First-principles data

Within r2SCAN+rVV10, the Zn_In defect in orthorhombic HfCuInSe₃ (Cmcm) (sublattice concentration 1/6) is found to have a calculated widest gap near the Fermi level of 0.306 eV and a calculated gap between filled and empty levels of 0.000 eV.
The Pd_Ag defect (site 1 of 5) in tetragonal CuAg₁₂Au₃ (P4/mmm) (sublattice concentration 1/24) was studied in r²SCAN, where its density of states within about 0.4 eV of the Fermi level equals 0.294 states/eV per atom.
Within rev-vdW-DF2, the neutral V_P defect in monoclinic ordered CdSnP₀.₅Sb₁.₅ (C2) (supercell size: 32 atoms) is found to have a calculated gap between filled and empty levels of 0.000 eV.
Within GGA-PBEsol, the Cl_S defect (3-fold site) in monoclinic SnHfS₂Se₂ (C2) (sublattice concentration 1/8) is found to have a density of states within about 0.4 eV of the Fermi level of 0.170 states/eV per atom.
Within r²SCAN, the (110) surface of NiAlS2 (I-42d) (7.3 Å film) is found to have a largest spin moment on one atom of 0.999 μB.
Within r²SCAN, a (100) film of Ti2Pd2In (about 11 Å thick (on the ordered crystal's own axes), with Cu for the outermost Pd) (remark: doubtful: the cells may be in different spin or electronic states, so their differences needn't come from the stated change) is found to have a net moment of 0.32 μB/atom.
Within HSE06+D3(BJ), Cl substituting for S (site 4 of 5) in Sn4S5Te3 (P3m1) (1 in 15) is found to have a density of states within about 0.4 eV of the Fermi level of 0.251 states/eV per atom.
orthorhombic Pd₂YbSi(010) (Pnma) (slab thickness = 6.9 Å) was studied in GGA-PBEsol, where its calculated band gap equals 0.00 eV.
The (101) surface of Rb2TeO2F4 (I4/m) (10.2 Å film) was studied in GGA-PBEsol, where its surface energy equals 0.10 J/m2.
Within DFT-LDA, tetragonal TaNaN₂(110) (I4̄2d) (slab thickness = 15.0 Å) (remark: doubtful: it includes the strain energy of another functional's geometry) is found to have a surface energy of 2.07 J/m2.
Within PET-OMAD-S (machine-learned potential), LaAuGe (P63/mmc) is found to have a volume of 23.1 Å³/atom. As measured, LaAuGe (P63mc) has a volume of 23.45 Å³/atom (diffraction).
monoclinic ordered MgGeSb₀.₅AsP₀.₅ (C2) was studied in HSE12, where its calculated band gap equals 1.67 eV.
Within r2SCAN+D3(BJ)-ATM, orthorhombic Sc₂Se (Pnma) is found to have an energy of formation of -1.20 eV/atom.
Within GGA-PBEsol, tetragonal NiLaSb₂ (P4/nmm) is found to have a density of states within about 0.4 eV of the Fermi level of 0.642 states/eV per atom.
Within HSE, the Se_S defect in tetragonal AgCo₂S₄ (I4₁/amd) (sublattice concentration 1/16) is found to have a density of states within about 0.4 eV of the Fermi level of 0.323 states/eV per atom.
orthorhombic Ag₃Pt₅ (Cmmm) was studied in r²SCAN (remark: doubtful: the k-mesh, or the interpolation on it, may be too coarse), where its lattice constant a equals 7.801 Å, its lattice constant b equals 8.149 Å and its lattice constant c equals 3.996 Å.
Within GGA-PBEsol, the neutral Y_In defect (site 2 of 2) in rhombohedral In₂YCsCl₆ (R3) (relative to the pure elements, supercell of 30 atoms) is found to have a defect formation energy of -0.13 eV.
Within r2SCAN+SOC, the (001) surface of Ta2MoGe2Si4 (C2) (6.6 Å film) is found to have a calculated band gap of 0.00 eV.
Within MACE-MPA-0 (machine-learned potential), monoclinic CdPb₅S₆(100) (C2/m) (slab thickness = 10.1 Å) is found to have a surface energy of 0.31 J/m2.
Within LAK, monoclinic ordered LiBiSe₀.₅S₀.₅ (Pm) (remark: doubtful: it includes the strain energy of another functional's geometry) is found to have an energy of mixing from LiBiS and LiBiSe in the P21/m structure of 2.725 meV/atom.
A slab model of the (101) surface of CaCl₂ (thickness ≈ 14 Å, F substituted for the outermost Cl) was studied in r²SCAN, where its calculated band gap equals 5.51 eV.
Within GGA-PBEsol, rhombohedral Y₂Se₃(101̄1) (R3̄c) (slab thickness = 11.7 Å) is found to have an ionization energy of 5.50 eV.
Within GGA-PBEsol, ScAlSe2Te (Imm2) is found to have an elastic Debye temperature of 262.1 K.
trigonal Ag₂Pt(101̄1) (P3̄m1) (slab thickness = 9.2 Å) was studied in HISS, where its calculated band gap equals 0.00 eV.